Computed values

With HSE06 hybrid DFT, we obtain for GaAu2RuSc4 in No. 166 a lowest optical phonon at the zone centre (negative if imaginary) of 48.40 cm⁻¹.

With rVV10, we obtain for C4H10NO5Re in No. 29 (1.5 GPa) (remark: doubtful) a mean electron mass of 8.37 electron masses.

With HSE06 hybrid DFT, we obtain for AlB2N2P in P3m1 (at 6 GPa) a volume of 9 Å³ per atom.

Calculations on ordered Ba0.5Ca0.5N2 in No. 5 (+3% shear deformation between [001] and [010]) with r2SCAN meta-GGA yield a density of states within about 0.2 eV of the Fermi level of 0.444 states/eV per atom, an energy relative to the unstrained cell of 1.626 meV/atom and a shear stress of 1.091 GPa.

When BaVAs2O8 (P21/c) at ambient pressure is measured, the volume is 13.99 Å³/atom (diffraction). Calculations on BaVAs2O8 in C2/m (at 15 GPa) with PET-OMat-S (machine-learned potential) yield a volume of 12 Å³ per atom.

With PET-OMat-S (machine-learned potential), we obtain for Al4Co5Fe in No. 123 (5 GPa) a volume of 11 Å³ per atom.

Calculations on C24H28N2O4 in C2/c (at 3 GPa) with rVV10 yield a hole mass (harmonic mean over directions) of 1.956 m_e.

With r2SCAN meta-GGA, we obtain for cadmium aluminate in No. 11 (-2% equibiaxial strain in (001)) a volume of 10 Å³ per atom.

With MACE-MPA-0+D3(BJ) (machine-learned potential), we obtain for K3AsP2 in No. 15 a volume of 32 Å³ per atom.

With MACE-MPA-0 (machine-learned potential), we obtain for Sn6CuAu3Ni2 in No. 162 a volume of 21 Å³ per atom.

With HSE06 hybrid DFT, we obtain for AlGaPd2In4 in No. 187 a density of states within about 0.2 eV of the Fermi level of 0.323 states/eV per atom.

With GGA-PBEsol, we obtain for MnIn3Cd2S8 in No. 166 (lattice parameters set to Mg2In3MnS8 values) a reflectance at 589 nm of 27.82 %, a refractive index at 589 nm of 3.035, an extinction coefficient at 589 nm of 0.734, a refractive index at 193 nm of 2.116 and an extinction coefficient at 193 nm of 2.013.

With PBEsol+DMFT, we obtain for MnPdRhFe in No. 119 (6 GPa) a largest lasting moment of a d shell in the paramagnet of 3.519 μB and a largest instantaneous moment of a d shell of 3.699 μB.

With PET-MAD-S 1.6 (machine-learned potential), we obtain for Sn4PbS5 in No. 166 a volume of 25 Å³ per atom.

Calculations on AgAuTa2 in No. 51 with r2SCAN meta-GGA yield a volume of 18 Å³ per atom.

With PET-OMat-S (machine-learned potential), we obtain for Zn2BaSi in No. 59 a bulk modulus of 43 GPa.

With DD-RSH-CAM, we obtain for C4Cl6 in C2/m (at 1.5 GPa) a theoretical band gap of 7.5 eV.

Experimentally, SiO2 (amorphous) has an electron mass of 0.5 m_e (film, tunnelling effective mass, thermally grown thin oxide, Fowler-Nordheim tunnelling). Calculations on silica in No. 182 (-2.4% axial strain in the [0001] direction) with TASK yield a mean electron mass of 0.60 electron masses.

Calculations on PtPdSi2 in No. 99 with mTASK yield a theoretical band gap of 0.0 eV.

Calculations on Al2In2NPAs2 in Aem2 with GGA-PBEsol yield an energy relative to the Pmm2 order of -32.01 meV/atom.

Calculations on ZnPd4Co in No. 123 with SCAN+rVV10 yield a net moment of 0.5 μB per atom.

With LDA+U, we obtain for BaAl2Hf2O8 in P-3 a hole mass (harmonic mean over directions) of 4.630 m_e.

Calculations on thiourea (CH4N2S) in No. 62 (4 GPa) with SG4 (remark: doubtful) yield a hole mass (harmonic mean over directions) of 1.025 m_e.

Calculations on Ti5Te4 in No. 87 with r²SCAN-L yield a density of states within about 0.2 eV of the Fermi level of 0.793 states/eV per atom.